First-principles data

- bismuth ruthenium iron oxide BiRuFe2O6 (space group R3): DFT-PBE density of states within about 0.2 eV of the Fermi level 0.561 states/eV per atom, spin polarisation near the Fermi level -87.33 %, largest spin moment on one atom 3.635 μB
- O9Te2V2 (space group Fdd2): PBE+U formation energy -1.92 eV/atom
- molybdenum phosphide (space group P-6m2): DFT-PBE volume 14.5 Å³/atom; vs lab value: volume = 14.35 Å³/atom (diffraction)
- yttrium lutetium oxide YLuO3 (space group P21/m): DFT-r2SCAN hole mass (harmonic mean over directions) 0.887 m_e
- iridium: DFT-PBE elastic constant C44 254.7 GPa; vs lab value: C44 = 270 GPa (0 K)
- zirconium nitride fluoride (space group F-43m): DFT (LDA) calculated smallest direct gap 3.711 eV
- indium gallium arsenide InGaAs2 (space group P3m1): PBEsol+D3(BJ) (remark: without LO-TO splitting) highest zone-center phonon frequency 256 cm-1
- tantalum molybdenum platinum selenide TaMoPt2Se8 (space group P-6m2): GFN1-xTB (tight binding) (remark: doubtful: it relaxed to a cell whose proportions differ from the given one's by over 8%) density of states within about 0.4 eV of the Fermi level 0.698 states/eV per atom
- In5P3As2 (space group I-4m2), -0.5% uniaxial strain along [100]: GFN1-xTB (tight binding) volume 27.1 Å³/atom
- In2Ga2AlAs5 (space group C2): DFT-PBEsol (remark: doubtful: the gap is so narrow that the bands may be inverted) mean electron effective mass 0.02 m_e
- L21 CuNi2Sn: SevenNet-l3i5 (machine-learned potential) volume 13.3 Å³/atom; vs lab value: volume = 13.05 Å³/atom (diffraction)
- vanadium molybdenum silicide VMo4Si10 (space group I4/mmm): DFT-PBEsol density of states within about 0.4 eV of the Fermi level 0.205 states/eV per atom